DFT results

CsCuZnTiSe4 [Pc] by HSEsol -> magnetization M 0.00 μ_B/atom
MgHg2 [P6_222] by r2SCAN meta-GGA -> atomic volume 21.9 Å3/atom [experiment: MgHg2 (I4/mmm): volume 21.60 Å³/atom (diffraction)]